Computed values

Ti$_{6}$In$_{2}$O (space group No. 12) | PBEsol | volume 16 Å³/atom
CdZnTe$_{2}$ (space group No. 122) | r²SCAN+rVV10 | volume 31 Å³/atom
CdSnSbP (space group No. 9) | r2SCAN | volume 30 Å³/atom
In$_{2}$SnSe$_{4}$ (space group No. 62) | r²SCAN+rVV10 | volume 25 Å³/atom
Cd$_{4}$In$_{2}$O$_{7}$ (space group No. 194) | r2SCAN | volume 15 Å³/atom
Al$_{2}$SiS (space group No. 122) | HSE06 | volume 22 Å³/atom
TbNi3CuB (space group P6/mmm, #191) | r2SCAN | volume 12 Å³/atom
Ruddlesden-Popper barium orthoplumbate (space group No. 139) | HSE06 | volume 18 Å³/atom; vs experimental value: volume 17.44 Å³/atom (diffraction)